First-principles data

r2SCAN meta-GGA predicts that RbCl3 (R-3m) (remark: without LO-TO splitting) has a highest zone-center phonon frequency of 270 cm⁻¹.

r2SCAN meta-GGA gives Pt₂AlGe (platinum aluminum germanide) (Pmc2₁) a density of states within about 0.4 eV of the Fermi level of 0.221 states/eV per atom, a shear modulus (Hill average) of 62.95 GPa, a Young's modulus (Hill average) of 167.4 GPa, a highest zone-centre vibration of the computed cell of 351.3 cm⁻¹, a Poisson's ratio (Hill average) of 0.330 and a longitudinal speed of sound in a polycrystal of 4.410 km/s.

r2SCAN meta-GGA gives InPS₃Se (P1) (-3% [001] uniaxial strain) (remark: without LO-TO splitting) a highest zone-center phonon frequency of 546 cm⁻¹.

BEEF-vdW predicts that ordered Hf₀.₂₅Zr₀.₇₅Cl₂ (R3m) has an elastic constant C33 of 30.49 GPa, an elastic constant C44 of 4.40 GPa, a highest zone-centre vibration of the computed cell of 325.2 cm⁻¹, an energy of mixing from ZrCl2 and HfCl2 in the R3m structure of -0.342 meV/atom and a Poisson's ratio (Hill average) of 0.260.

HSE06 hybrid DFT gives MoN₂ (molybdenum nitride) (P6̄m2) (under 16 GPa) a computed band gap of 1.4 eV.

r2SCAN meta-GGA predicts that InGa3P2As2 (P3m1) has a formation energy of -0.4 eV per atom.

r2SCAN+SOC gives TiTaAl₄ intermetallic (Amm2) a density of states within about 0.2 eV of the Fermi level of 0.391 states/eV per atom.

TPSS gives ordered Sn₀.₂₅Si₀.₂₅Ge₀.₅ (Pmm2) (under uniaxial strain of -2.4% in the [100] direction, other dimensions fixed) an energy relative to the unstrained cell of 5.041 meV/atom and a uniaxial stress, positive in tension of -2.831 GPa.

r2SCAN+SOC gives BaPt₂As (barium platinum arsenide) (I4̄2d) (-1% [110] uniaxial strain) a volume of 27 Å³ per atom.

DFT (PBEsol) gives BeTe (P42/mnm) (at 4 GPa) (remark: without LO-TO splitting) a highest zone-center phonon frequency of 551 cm⁻¹. In the lab, BeTe (F-43m) shows a highest zone-centre phonon of 461 cm⁻¹ (film, Raman scattering).

HSE06 hybrid DFT gives Li2O (Pnma) (+1.6% uniaxial strain along [100], other dimensions held) a computed smallest direct gap of 7.439 eV, an energy relative to the unstrained cell of 0.928 meV/atom and a uniaxial stress, positive in tension of 3.217 GPa.

HSE06 hybrid DFT gives Sc₄PSe₃ (Pm3̄m) (+1% biaxial strain parallel to (111)) (remark: without LO-TO splitting) a highest zone-center phonon frequency of 290 cm⁻¹.